First-principles data

- GaAl2As3 (I-4m2, No. 119), +2% uniaxial strain along [001]: HSE06@PBE calculated minimum direct energy gap 1.995 eV
- BiSeCl (Pnma): GGA-PBEsol calculated minimum direct energy gap 1.643 eV
- InAlPAs (R3m, No. 160), -1.5% biaxial strain in the (0001) plane: AM05 calculated minimum direct energy gap 0.738 eV
- GeSn3O4 (P4mm, No. 99), at 3 GPa: HSE06@PBE calculated minimum direct energy gap 0.643 eV
- calcium tin oxide (R3m, No. 160), at 8 GPa: GGA-PBE calculated minimum direct energy gap 3.317 eV
- MgZnO2 (Pmn21), -3% uniaxial strain along [010], other dimensions held: GGA-PBE calculated minimum direct energy gap 1.882 eV; vs measured: MgZnO2 (alloy, P63mc): band gap 4.5 eV (film)
- ScInN2 (P4/mmm, No. 123), at 3 GPa: GW (G0W0 from PBEsol) calculated minimum direct energy gap 1.399 eV
- Ge5Si11 (Pm, No. 6), +1% biaxial strain in the (001) plane: r2SCAN meta-GGA calculated minimum direct energy gap 0.751 eV
- W2SeTe3 (P3m1, No. 156): GGA-PBE calculated minimum direct energy gap 0.878 eV
- MoSeTe (Pm, No. 6): GGA-PBEsol calculated minimum direct energy gap 0.824 eV
- scheelite-type lead(II) tungstate (I4_1/a, No. 88), at 6 GPa: PW91 calculated minimum direct energy gap 3.097 eV; vs measured: PbWO4 (I41/a) at ambient pressure: band gap 4.7 eV (thermoluminescence and photocurrent)
- Cd3BeS2Se2 (P3m1, No. 156): HSE06 hybrid DFT calculated minimum direct energy gap 1.981 eV
- InGaN2 (P3m1, No. 156), +2.4% uniaxial strain along [0001], other dimensions held: HSE06@PBE calculated minimum direct energy gap 1.135 eV; vs measured: In0.5Ga0.5N (alloy, wurtzite, P63mc): band gap 1.75 eV (film, 295 K, optical absorption)
- SnGe3O8 (Cmmm, No. 65): WC calculated minimum direct energy gap 0.767 eV
- zirconium(IV) sulfide, 2D sheet, -0.75% uniaxial strain along a shortest lattice vector: DFT-LDA calculated minimum direct energy gap 1.487 eV
- GaAlN2 (Pmc2_1, No. 26): HSE06 hybrid DFT calculated minimum direct energy gap 4.328 eV